Computed values

Compound	Symmetry	Method	Volume [Å³ per atom]	experiment
WO3	Cmcm	r2SCAN meta-GGA	14.0	WO3 (P21/c): volume = 13.22 Å³/atom (diffraction)